Simulation summary

We ran PBE+D3(BJ) on VS2 (P-3m1) and found that its lattice constant a is 3.147 Å, its lattice constant c is 5.613 Å, its density is 3.969 g/cm³ and its mean distance to the nearest neighbour is 2.338 Å. When VS2 (P-3m1) is measured, a = 3.221, c = 5.755 Å (octahedral coordination).
When cubic HfSrO3 (Pm-3m) is calculated with DFT (PBE), the lattice constant a is 4.139 Å, the density is 7.358 g/cm³, the mean distance to the nearest neighbour is 2.241 Å, the shortest distance from Hf to its first shell of neighbours is 2.069 Å and the longest distance from Hf to its first shell of neighbours is 2.069 Å. As measured, it has a = 4.08 Å (E2_1 (perovskite type), listed as cubic, diffraction). As measured, HfSrO3 (perovskite) has a density of 7.74 g/cm³ (from unit-cell volume).
When Mn3Zn9B5 (P-62m) is calculated with DFT (PBE), the lattice constant a is 8.233 Å and the lattice constant c is 3.335 Å.
When Ni4Nb3B7 (Cmcm) is calculated with DFT (PBE), the lattice constant a is 3.246 Å, the lattice constant b is 18.33 Å and the lattice constant c is 8.908 Å.
We ran r2SCAN meta-GGA on SiO2 (Cmcm) (+1% (100) biaxial strain) and found that its lattice constant a is 9.240 Å, its lattice constant b is 10.45 Å, its lattice constant c is 9.083 Å, its density is 1.821 g/cm³, its mean distance to the nearest neighbour is 1.607 Å and its shortest distance from O to its first shell of neighbours is 1.601 Å. In the lab, unstrained SiO2 (hexagonal) shows a density of 2650 kg/m³, or 2.65 g/cm³ (298 K).
We ran DFT (PBE) on Hf3TiO8 (P2/m) and found that its lattice constant a is 4.808 Å, its lattice constant b is 3.186 Å, its lattice constant c is 9.624 Å, its density is 8.012 g/cm³, its mean distance to the nearest neighbour is 2.047 Å and its β of the conventional cell is 90.35 °.
We ran DFT (PBEsol) on AlFeBi2O6 (R3) (+1% (0001) biaxial strain) (remark: not the ground state) and found that its lattice constant a is 5.543 Å, its lattice constant c is 13.50 Å, its density is 8.278 g/cm³, its mean distance to the nearest neighbour is 2.007 Å, its shortest distance from Bi to its first shell of neighbours is 2.297 Å and its longest distance from Bi to its first shell of neighbours is 2.484 Å.
When ZnHgTe2 (Pm) is calculated with DFT (PBEsol), the lattice constant a is 4.636 Å, the lattice constant b is 6.597 Å, the lattice constant c is 12.33 Å, the density is 7.006 g/cm³, the mean distance to the nearest neighbour is 2.650 Å and the β of the conventional cell is 100.8 °.
When TaSbO5 (P2/m) (-1.2% biaxial strain in the (001) plane) is calculated with DFT (PBEsol), the lattice constant a is 6.182 Å, the lattice constant b is 3.732 Å, the lattice constant c is 7.326 Å, the density is 7.529 g/cm³, the mean distance to the nearest neighbour is 1.940 Å and the shortest distance from Sb to its first shell of neighbours is 1.897 Å.
When Ga3InTe2Se2 (P3m1) (under uniaxial strain of -2% in the [0001] direction) is calculated with PBE+D3(BJ), the lattice constant a is 4.008 Å, the lattice constant c is 16.02 Å, the density is 5.491 g/cm³, the mean distance to the nearest neighbour is 2.571 Å, the shortest distance from Ga to its first shell of neighbours is 2.438 Å and the longest distance from Ga to its first shell of neighbours is 2.649 Å.
When Al3As2Sb (P3m1) (-1.5% (11-20) biaxial strain) is calculated with DFT (PBE), the lattice constant a is 4.135 Å, the lattice constant c is 10.08 Å, the density is 3.877 g/cm³, the mean distance to the nearest neighbour is 2.491 Å, the shortest distance from Al to its first shell of neighbours is 2.460 Å and the longest distance from Al to its first shell of neighbours is 2.654 Å.
We ran DFT (PBE) on CaF2 (P4_2/mnm) (+3.6% (001) biaxial strain) and found that its lattice constant a is 5.424 Å, its lattice constant c is 3.502 Å, its density is 2.516 g/cm³, its mean distance to the nearest neighbour is 2.299 Å, its shortest distance from Ca to its first shell of neighbours is 2.299 Å and its longest distance from Ca to its first shell of neighbours is 2.346 Å. When unstrained CaF2 (cubic, Fm-3m) is measured, the density is 3.18 g/cm³ (293 K).
We ran PBE+U on CoAg5F8 (R-3m) and found that its lattice constant a is 6.843 Å and its lattice constant c is 17.34 Å.
When Al2FeLa3O9 (P4/mmm) (+0.8% (001) biaxial strain) is calculated with DFT (PBEsol), the lattice constant a is 3.803 Å, the lattice constant c is 11.32 Å, the density is 6.800 g/cm³, the mean distance to the nearest neighbour is 2.045 Å, the shortest distance from Al to its first shell of neighbours is 1.867 Å and the longest distance from Al to its first shell of neighbours is 1.901 Å.
We ran DFT (PBEsol) on NaVO2 (C2/m) (-1% biaxial strain in the (001) plane) and found that its lattice constant a is 5.023 Å, its lattice constant b is 2.877 Å, its lattice constant c is 5.725 Å, its density is 4.456 g/cm³, its mean distance to the nearest neighbour is 2.079 Å and its shortest distance from O to its first shell of neighbours is 2.002 Å. Measurements on NaVO2 (C2/m) find a = 5.222, b = 2.975, c = 5.649 Å (powder, 20 K, diffraction, on the paper's own axes).
We ran DFT (PBEsol) on RuHfSr2O6 (I4/m) and found that its lattice constant a is 5.615 Å, its lattice constant c is 8.040 Å, its density is 7.216 g/cm³, its mean distance to the nearest neighbour is 2.110 Å, its shortest distance from Hf to its first shell of neighbours is 2.044 Å and its longest distance from Hf to its first shell of neighbours is 2.045 Å.
When cubic perovskite SnCsI3 is calculated with r2SCAN meta-GGA, the lattice constant a is 6.243 Å, the density is 4.316 g/cm³, the mean distance to the nearest neighbour is 3.380 Å, the shortest distance from Cs to its first shell of neighbours is 4.414 Å and the longest distance from Cs to its first shell of neighbours is 4.414 Å. Experiment gives SnCsI3 (Pm-3m) a = 6.219 Å (α, cubic perovskite, high-temperature phase, stable above 426 K).
We ran DFT (PBEsol) on InLiTe2 (P3m1) and found that its lattice constant a is 4.507 Å, its lattice constant c is 7.276 Å, its density is 4.889 g/cm³ and its mean distance to the nearest neighbour is 2.711 Å. In the lab, InLiTe2 (tetragonal, I-42d) shows a density of 4.87 g/cm³.
We ran r2SCAN meta-GGA on CuTi (Amm2) (under uniaxial strain of -3% in the [100] direction) and found that its lattice constant a is 4.291 Å, its lattice constant b is 2.788 Å, its lattice constant c is 14.23 Å, its density is 6.520 g/cm³, its mean distance to the nearest neighbour is 2.607 Å and its shortest distance from Cu to its first shell of neighbours is 2.521 Å. Experimentally, unstrained CuTi (amorphous) has a density of 6.25 g/cm³.
When SnGeO4 (Cmmm) (+1% (001) biaxial strain) is calculated with DFT (PBE), the lattice constant a is 6.592 Å, the lattice constant b is 6.712 Å, the lattice constant c is 3.067 Å, the density is 6.250 g/cm³, the mean distance to the nearest neighbour is 1.962 Å and the shortest distance from O to its first shell of neighbours is 1.931 Å.
We ran PBE+U on KGe3VO9 (P-6c2) and found that its lattice constant a is 6.975 Å and its lattice constant c is 10.05 Å.
We ran DFT (PBEsol) on NbTiPb2O6 (P4/mmm) (at 2.5 gigapascals) and found that its lattice constant a is 3.967 Å, its lattice constant c is 7.927 Å, its density is 8.666 g/cm³, its mean distance to the nearest neighbour is 2.122 Å, its shortest distance from O to its first shell of neighbours is 1.963 Å and its longest distance from O to its first shell of neighbours is 2.001 Å.
We ran DFT (PBEsol) on ScHF2 (P4/mmm) and found that its lattice constant a is 4.002 Å, its lattice constant c is 3.890 Å, its density is 2.238 g/cm³ and its mean distance to the nearest neighbour is 1.973 Å.
We ran DFT (PBEsol) on TaAgCs2S4 (Fddd) (under uniaxial strain of +1% in the [001] direction) and found that its lattice constant a is 5.874 Å, its lattice constant b is 14.02 Å, its lattice constant c is 24.64 Å, its density is 4.470 g/cm³, its mean distance to the nearest neighbour is 2.626 Å and its shortest distance from Ta to its first shell of neighbours is 2.289 Å. Experiment gives TaAgCs2S4 (Fddd) a = 5.976, b = 14.098, c = 24.61 Å (diffraction, on the paper's own axes).
We ran r²SCAN+D3(BJ) on ZrSnSSe3 (P3m1) (+2.4% biaxial strain in the (0001) plane) and found that its lattice constant a is 3.866 Å, its lattice constant c is 12.08 Å, its density is 5.088 g/cm³, its mean distance to the nearest neighbour is 2.679 Å, its shortest distance from Se to its first shell of neighbours is 2.723 Å and its longest distance from Se to its first shell of neighbours is 2.724 Å.
We ran DFT (PBE) on Ga2AgAu (Fm-3m) and found that its lattice constant a is 6.619 Å, its density is 10.18 g/cm³ and its mean distance to the nearest neighbour is 2.866 Å.
We ran DFT (PBE) on Ti2CGe MAX phase and found that its lattice constant a is 3.091 Å, its lattice constant c is 13.00 Å, its density is 5.570 g/cm³ and its mean distance to the nearest neighbour is 2.282 Å. As measured, it has a = 3.07, c = 12.93 Å (MAX phase) and a density of 5.64 g/cm³ (H-phase, X-ray density, X-ray diffraction).
When Ni2Ta3Si (Fd-3m) is calculated with DFT (PBE), the lattice constant a is 11.18 Å.
When CrV2Mn2O8 (Cmce) is calculated with PBE+U, the lattice constant a is 6.374 Å, the lattice constant b is 11.96 Å and the lattice constant c is 8.486 Å.
When HfTiGe2 (Cmmm) (at 5 gigapascals) is calculated with r2SCAN meta-GGA, the lattice constant a is 3.778 Å, the lattice constant b is 4.762 Å, the lattice constant c is 7.421 Å, the density is 9.244 g/cm³, the mean distance to the nearest neighbour is 2.619 Å and the mean distance from the Hf site to its 12 nearest neighbours is 2.939 Å.
We ran DFT (PBEsol) on BiNd2O2 (I4/mmm) (-1% (001) biaxial strain) and found that its lattice constant a is 3.889 Å, its lattice constant c is 13.77 Å, its density is 8.448 g/cm³, its mean distance to the nearest neighbour is 2.530 Å, its shortest distance from Nd to its first shell of neighbours is 2.272 Å and its longest distance from Nd to its first shell of neighbours is 2.272 Å. Experimentally, unstrained BiNd2O2 (I4/mmm) has a = 3.993 Å (powder).
When Co2GdSi2 (I4/mmm) is calculated with DFT (PBE), the lattice constant a is 3.895 Å, the lattice constant c is 9.809 Å, the density is 7.394 g/cm³, the mean distance to the nearest neighbour is 2.429 Å, the shortest distance from Gd to its first shell of neighbours is 3.032 Å and the longest distance from Gd to its first shell of neighbours is 3.131 Å. As measured, it has a = 3.911, c = 9.803 Å (tetragonal ThCr2Si2 type, powder X-ray diffraction).